Simulation summary

crystal, symmetry, system, functional, remark, magnetic moment [Bohr magnetons per atom], experimental value
Pd₅Fe, "P4/mmm, No. 123", -, rMS-RPBEl, -, 0.77, -
RhMnSe4, C2/m, -, DFT-LDA, -, 0.45, -
infinite-layer NiLaO₂, -, 10 GPa, DFT (PBEsol), -, 0.03, -
cubic MnTlCl₃, -, -, HSE06 hybrid DFT, -, 0.00, -
Ti2Co, I4/mmm, -, LDA (VWN), -, 0.00, -
TaNiBa₄O₈, "Cmmm, No. 65", -, HSE06 hybrid DFT, -, 0.07, -
CrFCl₂, "Immm, No. 71", -, vdW-DF-C09, -, 0.75, -
Co₇Ni₂, "Immm, No. 71", using the Ni₂Cu₇ cell parameters, DFT (PBEsol), -, 1.44, -
Sn₂Ni₂Np, "I4/mmm, No. 139", -, DFT (PBEsol), -, 0.00, -
Au3Ni5, I-4m2, spins ferromagnetic, r2SCAN+rVV10, -, 0.39, -
Co₂Cr, "Pnma, No. 62", using the CrRh₂ cell parameters, DFT (PBEsol), doubtful, 0.09, -
Co₃Ag₃Mo₂, "Amm2, No. 38", uniaxial [010] strain of +3%, r2SCAN meta-GGA, -, 0.59, -
Ti₂V₂O₇, "C2/m, No. 12", -, DFT (PBEsol), -, 0.36, -
TaTiO₄, "P2₁/c, No. 14", -, DFT (PBEsol), -, 0.16, -
Fe₂HfO, "Cmmm, No. 65", moments aligned ↑↑↓, HLE17, -, 0.41, -
MnGa₄CuSe₈, "R3m, No. 160", biaxially strained by +4.5% in the (0001) plane, r2SCAN meta-GGA, -, 0.28, -
Pt₂SnV₂Se₁₀, "Cm, No. 8", -, BEEF-vdW, -, 0.16, -
NiPdFeCo, "P2/m, No. 10", -, optB88-vdW, -, 1.37, "NiPdFeCo (alloy, Fm-3m): saturation moment per atom = 1.453 μB (50 K, isothermal magnetization)"
Mn₄KAs₃, "P4/mmm, No. 123", -, PBEsol+SOC, -, 1.79, -
FeYB, "P4/nmm, No. 129", 4 GPa, DFT-LDA, -, 0.00, -
Fe2In3, P-3m1, -, HSE06 hybrid DFT, -, 1.02, -
Ni₂Pd₂Co₄Fe₁₁Mn, "I4mm, No. 107", using the MnFe₁₁Pt₄Pd₂Ni₂ cell parameters, BEEF-vdW, -, 2.08, -
Co3NiGa2, P-3m1, -, DFT (PBEsol), -, 0.32, -
Al₂PdFe₂B₂, "Cmmm, No. 65", biaxially strained by -1.6% in the (001) plane, HSE06 hybrid DFT, -, 0.55, -
Hg₂Mn₃MgTe₆, "C2, No. 5", using the MgCd₃Hg₂Te₆ cell parameters, HSE06 hybrid DFT, -, 1.25, -
Pd6NiBi, P4/mmm, "+2% uniaxial strain along [001], other dimensions held", r2SCAN meta-GGA, -, 0.26, -
CoSc, "Cmcm, No. 63", using the YCo cell parameters, HSE06 hybrid DFT, -, 0.31, -
Co5Al4, I4/mmm, -, DFT-LDA, -, 0.22, -
InRuO₄, "P2₁/c, No. 14", -, SOGGA, -, 0.20, -
MnCs₂F₄, "I4/mmm, No. 139", -, DFT-LDA, -, 0.00, -
AuMn, "Pm-3m, No. 221", -, DFT-LDA, -, 0.00, -
AgCuPt₂Mn₄, "C222, No. 21", -, r2SCAN meta-GGA, -, 0.01, -